First-principles data

1. La<sub>3</sub>AlO<sub>6</sub> in #155: SevenNet-l3i5 (machine-learned potential) G<sub>VRH</sub> 42.52 GPa, Hill-averaged Young's modulus 113.2 GPa, C<sub>11</sub> 192.4 GPa, C<sub>12</sub> 113.6 GPa, C<sub>13</sub> 71.49 GPa, C<sub>33</sub> 140.5 GPa
2. CdAl3 in P-6m2: r2SCAN meta-GGA K<sub>0</sub> 78 GPa
3. Co2GaSn in P4/mmm: DFT (PBE) V/N 13.9 A^3/atom
4. LiMnAsO<sub>4</sub> in #82, uniaxial strain ∥ [001]: -0.8%: DFT (PBE) m<sub>e</sub>* 0.46 m_0
5. liberite (Li<sub>2</sub>BeSiO<sub>4</sub>), +2.25% strain along [010], no Poisson relaxation: optB88-vdW calculated VBM–CBM gap 5.82 eV
6. MgZnO2 in P4/mmm, +1.5% biaxial strain in the (001) plane: HSE06@PBE calculated minimum direct band gap 4.377 eV [experiment: MgZnO2 (alloy, P63mc): band gap = 4.5 eV (film)]
7. osbornite (TiN), uniaxial strain ∥ [001]: +2%: PW91 softest optical mode frequency at q = 0 (negative if unstable) 446.6 1/cm
8. delafossite CuRhO2 in R-3m, +2.4% biaxial strain in the (0001) plane: DFT (PBE) energy relative to the unstrained structure 8.131 meV per atom, ⟨σ<sub>∥</sub>⟩ (tension positive) 4.652 GPa
9. LaScFe<sub>4</sub> in #216, uniaxial strain ∥ [001]: +2%: DFT (PBEsol) V/N 14.9 A^3/atom
10. LiMnRhO<sub>4</sub> in #74: PBE+U net magnetic moment μ 0.43 μ_B/atom
11. La<sub>3</sub>AgSiS<sub>7</sub> in #173, uniaxial strain ∥ [0001]: -2.25%: HSE06 hybrid DFT calculated VBM–CBM gap 2.79 eV
12. TiWTaC3 in C2/c: PW91 (remark: doubtful: it includes the strain energy of another functional's geometry) formation energy from the elements -0.55 eV per atom